Calculated properties

Sc4PtNi2Ga in R-3m
functional: HSE06
calculated E_gap: 0.00 eV

rhombohedral PbCdSTe in R3m, rhombohedral, +3% biaxial strain in the (0001) plane, other dimensions held
functional: HSE06
avg. NN distance r_NN: 3.014 angstrom
d_min(Cd–first shell): 2.907 angstrom
maximum first-shell Cd–neighbour separation r_max: 3.091 angstrom

Ti2NiZn5 in I4/mmm
functional: HISS
cell volume per atom: 14.1 Å³ per atom

SnPTe3 in P21/m, on the lattice of SnAsTe3
functional: HSE06
calculated E_gap: 0.00 eV

rhombohedral Ag₉Al₅In in R3, rhombohedral
functional: HSE06
enthalpy of formation: 0.00 eV per atom

monoclinic FeGe₂ in C2/m, monoclinic
functional: PET-OMat-S (machine-learned potential)
remark: without LO-TO splitting
top zone-centre optical mode: 323 cm^-1

orthorhombic CaPdSn₂ in Cmcm, orthorhombic, on the lattice of BaPdSn2
functional: r2SCAN
electronic DOS in a window of about ±0.2 eV centered on the Fermi energy: 0.454 states/eV per atom

Pt5PdS12 in C2/m, +0.8% uniaxial strain along [100]
functional: HSE06+D3(BJ)
electron effective mass: 0.35 m₀

rhombohedral Sc₄RhCo₂Hg in R3̄m, rhombohedral, -2.4% biaxial strain in the (0001) plane
functional: PBEsol
net spin moment: 0.00 μB/atom

orthorhombic SnO in Pmn2₁, orthorhombic
functional: r²SCAN+rVV10
cell volume per atom: 18.9 Å³ per atom
measured: SnO (P4/nmm): volume = 18.13 Å³/atom (296 K, diffraction)

orthorhombic Fe₂Mn₃Pt₂Ni in Pmm2, orthorhombic
functional: LDA
net spin moment: 2.06 μB/atom

fcc In
functional: r2SCAN
electronic DOS in a window of about ±0.2 eV centered on the Fermi energy: 0.416 states/eV per atom
average Fermi velocity: 15.60 10⁵ m/s
relative total energy (I4/mmm phase taken as zero): 1.26 meV per atom

tetragonal HgGaC₄N₄S₄ in I4̄, tetragonal
functional: MS-B86bl
electronic DOS in a window of about ±0.4 eV centered on the Fermi energy: 0.196 states/eV per atom

orthorhombic Zr₃Ti₂Si₃ in Cmcm, orthorhombic
functional: PBEsol
electronic DOS in a window of about ±0.4 eV centered on the Fermi energy: 0.861 states/eV per atom

CsCl-type LaBi
functional: LDA
calculated E_gap: 0.00 eV
measured: LaBi (NaCl type, Fm-3m): band gap = 0 eV (a metal, no gap)

hexagonal RbGaAsH in P6₃mc, hexagonal, on the lattice of RbAlAsH
functional: MACE-MPA-0+D3(BJ) (machine-learned potential)
elastic stiffness coefficient c44: 22.13 GPa
polycrystalline Poisson's ratio ν (Hill average): 0.258
aggregate compressional wave velocity V_P: 3.845 km s⁻¹
transverse elastic wave velocity in the polycrystal: 2.196 km s⁻¹
θ_D from the mean sound velocity: 256.9 K

Mn7NiN2 in P4/mmm
functional: r2SCAN
electronic DOS in a window of about ±0.2 eV centered on the Fermi energy: 0.597 states/eV per atom
spin polarization around the Fermi energy: 14.74 %
largest atomic spin magnetic moment: 3.071 Bohr magnetons

Ga6AlN3As4 in Imm2
functional: HSE06
calculated E_gap: 0.46 eV

ilmenite NiTiO3 in R-3, at 8 GPa
functional: r²SCANh
net spin moment: 0.40 μB/atom
measured: NiTiO3 (R-3) at ambient pressure: saturation moment per atom = 0.446 μB (in a saturating field, 1.5 K, pulsed-field magnetisation)

tetragonal NbBAsO in P4/nmm, tetragonal
functional: SCAN+rVV10
enthalpy of formation: -0.32 eV per atom

triclinic C₁₇H₁₅NS₄ in P1, triclinic
functional: LDA
electron effective mass: 2.82 m₀

Al4SeS3 in P1, on the lattice of Ga4SeS3
functional: LDA
calculated minimum direct band gap: 1.021 eV

hexagonal BaLiBi in P6₃/mmc, hexagonal
functional: GLLB-SC
orientationally averaged effective hole mass (harmonic average): 0.201 m₀

tetragonal Ni₂AgCu₂ in I4mm, tetragonal
functional: SCAN+rVV10
remark: doubtful: it includes the strain energy of another functional's geometry
enthalpy of formation: 0.12 eV per atom

rhombohedral MnInAsSe in R3m, rhombohedral
functional: PBEsol
remark: not the ground state
elastic stiffness coefficient c44: 14.79 GPa
largest atomic spin magnetic moment: 4.281 Bohr magnetons
polycrystalline Poisson's ratio ν (Hill average): 0.345
aggregate compressional wave velocity V_P: 3.917 km s⁻¹
transverse elastic wave velocity in the polycrystal: 1.907 km s⁻¹
θ_D from the mean sound velocity: 214.4 K

triclinic Cu₄ZnCdSi₂S₄Se₄ in P1, triclinic, -0.5% uniaxial strain along [010]
functional: MACE-MPA-0 (machine-learned potential)
cell volume per atom: 20.7 Å³ per atom

trigonal GaAl₅N₅Sb in P3m1, trigonal, +2.25% biaxial strain in the (0001) plane
functional: HSE06
calculated E_gap: 0.00 eV

monoclinic Ca₃Cu₃Ga₆Sn₂Si in C2, monoclinic, at 3 GPa
functional: LDA
calculated E_gap: 0.00 eV

tetragonal NbW₆Al in P4/mmm, tetragonal, +1.6% biaxial strain in the (001) plane
functional: PBEsol
electronic DOS in a window of about ±0.2 eV centered on the Fermi energy: 0.776 states/eV per atom
strain-induced change in total energy: 8.591 meV per atom
avg. in-plane stress (+ = tension): 5.581 GPa

Sn3Pt2S7Se3 in P3m1
functional: PET-MAD-S 1.6+D3(BJ) (machine-learned potential)
remark: without LO-TO splitting
top zone-centre optical mode: 356 cm^-1

Hf4Co in Ibam
functional: PBEsol
cell volume per atom: 19.4 Å³ per atom

C7H6N4Se3 in P-1, on the lattice of C7H6N4S3
functional: HSE06+D3
calculated minimum direct band gap: 2.255 eV
orientationally averaged effective hole mass (harmonic average): 2.511 m₀